cubic perovskite lanthanum ferrite / PBE / lattice constant a 3.869 Å / density 6.961 g/cm³ / mean distance to the nearest neighbour 2.095 Å / shortest distance from Fe to its first shell of neighbours 1.934 Å / longest distance from Fe to its first shell of neighbours 1.934 Å; vs observed: LaFeO3 (orthorhombic perovskite, Pbnm setting, Pnma): density = 6.656 g/cm³ (X-ray density)
Cr2WVN4 (P3m1) / PBE (remark: doubtful: it includes the strain energy of another functional's geometry) / formation energy -0.58 eV per atom
AlHf (No. 123) / r2SCAN / volume 18.5 Å³ per atom
PtNi3GeSi3 (Pm), +1.5% uniaxial strain along [100] / LDA / calculated band gap 0.00 eV
rock-salt cesium fluoride / PBE / volume 28.6 Å³ per atom; vs observed: volume = 27.11 Å³/atom (diffraction)
Li4ZrO4 (Cmcm) / GLLB-SC / calculated smallest direct gap 8.149 eV
Co6FePt (No. 123) / LDA / magnetic moment 1.49 μB per atom
FeB-type titanium monosilicide (No. 62), uniaxial strain ∥ [100]: -1.5% / PBEsol / volume 14.4 Å³ per atom
Ge2SSe3, two-dimensional crystal, using the Sn2SSe3 cell parameters / HSEsol / ionization energy 6.79 eV
Pt3S4Se4Zr (No. 10) / r²SCAN+rVV10 (remark: doubtful: it includes the strain energy of another functional's geometry) / formation energy -0.68 eV per atom
CoMnSeTe (No. 156), uniaxial strain ∥ [0001]: +1.5% / PBEsol / lattice constant a 3.720 Å / lattice constant c 5.658 Å / density 7.847 g/cm³ / mean distance to the nearest neighbour 2.513 Å / shortest distance from Co to its first shell of neighbours 2.458 Å / longest distance from Co to its first shell of neighbours 2.632 Å
As2B5P3 (No. 160), +1% isotropic strain within the (0001) plane / LDA / calculated smallest direct gap 2.583 eV